Formula, Symmetry, Case, experiment, Method, Remark, Result
indium vanadate-V, -, -0.75% biaxial strain in the (100) plane, unstrained InVO4 (phase not stated): density = 4.61 g/cm³ (crystalline phase), DFT-r2SCAN, -, unit-cell edge length a 4.771 Å; b 5.589 Å; unit-cell edge length c 4.905 Å; ρ 5.838 g/cm³; mean distance to the closest neighbouring atom 1.830 Å; min. In–1NN distance 2.077 Å
Mg4GeSe3S2, Cm, -, -, DFT-PBEsol, -, frequency of the lowest Γ-point optical mode (negative values denote imaginary frequencies) 77.91 cm⁻¹
MnGeF6, No. 2, -, -, vdW-DF2, -, maximum atom-resolved spin moment 4.541 μB
Ti2MoC, No. 12, -, -, DFT-PBEsol, -, frequency of the lowest Γ-point optical mode (negative values denote imaginary frequencies) 120.7 cm⁻¹
CdSiN2, No. 122, +1.2% biaxial strain in the (001) plane, -, DD-RSH-CAM, -, calculated Eg (direct) 4.049 eV
α-oxygen, No. 12, -, -, rVV10, doubtful, b 3.352 Å; unit-cell edge length c 4.241 Å; mean distance to the closest neighbouring atom 1.228 Å
Ta3ZrW2, No. 123, +2% uniaxial strain along [001], -, PET-OMAD-S (machine-learned potential), -, "strain energy 3.555 meV per atom; σ (uniaxial, tension positive) 3.237 GPa"
AgSnF6, No. 2, -, volume = 14.73 Å³/atom (diffraction), DFT (LDA), doubtful, mean atomic volume 13.1 Å^3/atom
Ga5BSb6, No. 25, -, -, DFT-r2SCAN, -, calculated Eg (direct) 0.261 eV
rock-salt tin telluride, -, +2% uniaxial strain along [110], -, DFT-PBEsol, -, "strain energy 1.975 meV per atom; σ (uniaxial, tension positive) 1.102 GPa"
diamond (carbon), -, +3% shear strain between [110] and [001], -, SCC-DFTB (tight binding), -, strain energy 10.08 meV per atom; shearing stress 19.13 GPa
ordered Mg0.2Zn0.8Se, No. 119, -, -, DFT-HSE06, -, frequency of the lowest Γ-point optical mode (negative values denote imaginary frequencies) 49.14 cm⁻¹